Calculated properties

Co3Hf3Ge2Si (P-6, #174) was studied in DFT-PBEsol, where its volume equals 14.4 Å³ per atom.
CdHgTe2 (Cm) was studied in DFT-r2SCAN, where its energy relative to the Cm order with 39% unlike pairs equals 0.395 meV/atom.
alpha-cesium perrhenate was studied in DFT-PBEsol, where its lattice constant a equals 5.908 Å, its lattice constant c equals 14.65 Å and its density equals 4.976 g/cm³. In experiments on CsReO4 (orthorhombic H0_4, Pnma), the density is 4.99 g/cm³.
SnGeSi2O8 (P2/m, #10) was studied in DFT-PBE, where its density equals 5.405 g/cm³, its mean distance to the nearest neighbour equals 1.839 Å, its lattice constant a equals 5.777 Å, its lattice constant b equals 6.291 Å, its lattice constant c equals 6.975 Å and its β of the conventional cell equals 114.5 °.
ferroelectric lithium tantalate (-2.4% biaxial strain in the (11-20) plane) was studied in DFT (LDA), where its volume equals 9.8 Å³ per atom. As measured, unstrained LiTaO3 (R3c) has a volume of 10.57 Å³/atom (293 K, diffraction).
TaMo3S8 (tantalum molybdenum sulfide) (P-6m2, #187) (-0.5% biaxial strain in the (0001) plane) was studied in PBE+D3(BJ), where its volume equals 17.5 Å³ per atom.
GdSeS (P4/nmm, #129) (+3.38% shear strain between [100] and [001]) was studied in DFT-PBE (remark: doubtful), where its density of states within about 0.2 eV of the Fermi level equals 0.349 states/eV per atom and its spin polarisation near the Fermi level equals -50.42 %.
Within GW (G₀W₀@PBE), InGaB2N4 (Cm, #8) is found to have a calculated smallest direct gap of 3.073 eV.